1. HfTiNb₂N₄ in P2/m: DFT (PBEsol) mean atomic volume 10.4 Å³/atom
2. ReSTe in F4̄3m: DFT (PBE) mean atomic volume 22.2 Å³/atom [lab value: volume = 21.19 Å³/atom (diffraction)]
3. In3GaP3As in Ima2: DFT (PBE) mean atomic volume 25.7 Å³/atom
4. LaNi2Sn2 in I4/mmm, at 2 GPa: r2SCAN meta-GGA mean atomic volume 20.4 Å³/atom
5. RuNiSi₄ in P4/mmm: r2SCAN meta-GGA mean atomic volume 13.9 Å³/atom
6. TiZrC₂ in R3̄m: DFT (PBE) mean atomic volume 11.6 Å³/atom
7. iron(III) tantalate in F222, +1.6% axial strain in the [100] direction: PET-OMat-S (machine-learned potential) mean atomic volume 12.9 Å³/atom
8. Bi5AsSe3Te3 in P3m1, +3% biaxial strain in the (0001) plane: SevenNet-0+D3(BJ) (machine-learned potential) mean atomic volume 30.6 Å³/atom